DFT results

polar orthorhombic HfO$_{2}$ (#29), uniaxially strained by -0.8% along [010]
functional: PBEsol
lattice parameter along the a axis: 5.221 Å
b: 4.958 Å
c lattice constant: 5.032 Å
ρ: 10.73 g cm⁻³
nearest-neighbor distance averaged over all atoms: 2.045 Å
shortest center-to-vertex distance in the O coordination polyhedron: 2.015 Å
experiment: unstrained HfO2 (phase not stated): density = 10.01 g/cm³

FeCu (#187), -2% biaxial strain parallel to (10$\bar{1}$0)
functional: PBE
mean atomic volume: 11.8 Å^3/atom

In2GaAlS6 (Cm, no. 8)
functional: PBE
ρ: 3.968 g cm⁻³
nearest-neighbor distance averaged over all atoms: 2.410 Å
lattice parameter along the a axis: 16.03 Å
b: 3.791 Å
c lattice constant: 7.275 Å
β (conventional cell): 100.8 °

CrSb$_{2}$ (#34), uniaxially strained by -2.4% along [010]
functional: PBEsol
magnetic moment per atom: 0.00 μB/atom
experiment: unstrained CrSb2 (I4/mcm): saturation moment per atom = 0.4 μB (saturation moment)

TiSi2O6 (C222)
functional: PBE
remark: doubtful
electron effective mass m*: 3.28 m_0

IrCo2Cu2Al10 (P4mm), +3% biaxial strain in the (001) plane
functional: PBEsol
mean atomic volume: 16.3 Å^3/atom

TaW (Cmmm), -1.5% uniaxial strain along [001]
functional: PBEsol
mean atomic volume: 16.5 Å^3/atom

Au$_{4}$CeSi$_{2}$ (#65), +1.5% biaxial strain parallel to (100)
functional: SevenNet-l3i5 (machine-learned potential)
ΔE vs. the undeformed cell: 2.578 meV/atom
mean in-plane stress σ$_{∥}$ (positive = tensile): 1.422 GPa

wurtzite MgO (P63mc), on the lattice of ZnO
functional: PBEsol
nearest-neighbor distance averaged over all atoms: 1.970 Å
average nearest-neighbor distance at the 4-coordinate Mg site: 1.975 Å

beta-tridymite SiO$_{2}$
functional: Tersoff (force field)
mean atomic volume: 18.2 Å^3/atom
experiment: volume = 15.23 Å³/atom (diffraction)

HfSiC$_{2}$ (#156), -1% biaxial strain parallel to (11$\bar{2}$0)
functional: optB88-vdW
theoretical minimum direct band gap: 0.981 eV

CrTiSr$_{2}$BaO$_{8}$ (#160)
functional: PBEsol
remark: doubtful
hole effective mass (harmonic mean over directions): 3.545 m_0